Within DFT (PBE), V₂CrCSb (Cmcm) is found to have a ΔEf of -0.19 eV per atom.
Within PET-OMat-S (machine-learned potential), Fe2Co7Pt (P3m1) is found to have a bulk modulus of 160 GPa.
Within PBE+D3, willemite-II silicon nitride (I-43d) (-1% (001) biaxial strain) is found to have a calculated lowest direct band-gap energy E_dir of 4.267 eV. In the lab, unstrained Si3N4 (cubic spinel, Fd-3m) shows a band gap of 4.8 eV (powder, soft X-ray absorption and emission spectroscopy).
anti-Ruddlesden-Popper Ca₄P₂O was studied in DFT (PBE), where its electron effective mass equals 0.28 m_0.